Calculations on the (10-10) surface of ScGaN2 (R-3m) (3.6 Å film) with GGA-PBEsol yield an ionization energy of 4.34 eV.

With GGA-PBE, we obtain for hexagonal close-packed rhenium a volume per atom of 14.9 Å3/atom. Experiment gives it a volume of 14.71 Å³/atom (diffraction).

Calculations on a sheet of ZrSe2 (zirconium(IV) selenide) with RPBE yield an electron affinity χ of 5.01 eV.

With GGA-PBEsol, we obtain for the V_S^{0} defect in rhombohedral KBiS2 (potassium bismuth disulfide) (R-3m) (28 atoms per supercell, pure elements as reference) a defect formation energy of 2.19 eV.

Calculations on monoclinic Al2Ga2CO4 (Cc) with GGA-PBEsol yield a mixing enthalpy with respect to Cmc21 Al4CO4 and Cmc21 Ga4CO4 of -10.81 meV atom⁻¹.

With AM05, we obtain for Ni2GaBi (Pmn21) (remark: doubtful: it includes the strain energy of another functional's geometry) an E_form of -0.14 eV per atom.

Calculations on monoclinic In2O3 (indium sesquioxide) (C2/m) with GGA-PBEsol yield a volume per atom of 13.1 Å3/atom. In the lab, In2O3 (R-3c) shows a volume of 12.61 Å³/atom (diffraction).

With GGA-PBEsol, we obtain for rhombohedral LiMg2Pt (R-3m) (at a (111) biaxial strain of +2%) a density of states N(E) averaged over approximately E_F ± 0.4 eV of 0.355 states/eV per atom.

With GGA-PBEsol, we obtain for the (100) surface of IrNiGe2 (Pmn21) (7.2 Å film) a workfunction of 4.75 eV.

Calculations on the Al_Si defect in orthorhombic ScNbSi (Fmmm) (8.33% Al-doped) with r2SCAN meta-GGA yield an a-axis lattice constant of 5.173 Å, a lattice constant b of 8.839 Å, a c of 9.320 Å, a mean dopant–neighbour distance over the 10 closest atoms of 2.741 Å and a volumetric strain based on volume per atom of 0.688 %.

With r2SCAN meta-GGA, we obtain for the (0001) surface of α-gallia (R-3c) (9.1 Å thick layer) an ionization energy of 7.23 eV.

With r2SCAN meta-GGA, we obtain for hexagonal CsCoCl3 (cesium trichlorocobaltate(II)) (P63/mmc) an E_form of -1.59 eV per atom.

With GGA-PBEsol, we obtain for the Ge_Si defect in tetragonal ZrCuSiAs (P4/nmm) (+2% biaxial strain in the (001) plane (indexed on the ordered cell), 25% Ge doping) an a-axis lattice constant of 3.712 Å, a c of 9.366 Å, a mean dopant–neighbour distance over the 8 closest atoms of 2.728 Å and a volumetric strain based on volume per atom of 0.338 %.

With HSE06+D3(BJ), we obtain for the (0 1 0) surface of monoclinic ordered In0.6Al0.4As0.8Sb0.2 (Cm) (4.3 Å thick layer) an ionization energy of 5.63 eV.

Calculations on the (0 0 1) surface of cubic MnSe2 (manganese diselenide) (Pa-3) (11.6 Å thick layer) with r2SCAN meta-GGA (remark: not the ground state) yield a density of states N(E) averaged over approximately E_F ± 0.2 eV of 0.373 states/eV per atom, a spin polarisation near the Fermi level of 28.09 % and a largest local spin magnetic moment μ_spin of 3.566 Bohr magnetons.

Calculations on the V_Nb^{0} defect in triclinic NbOI2 (niobium oxydiiodide) (P1) (32 atoms per supercell, pure elements as reference) with PBE+D3(BJ) yield a defect formation energy of 5.36 eV.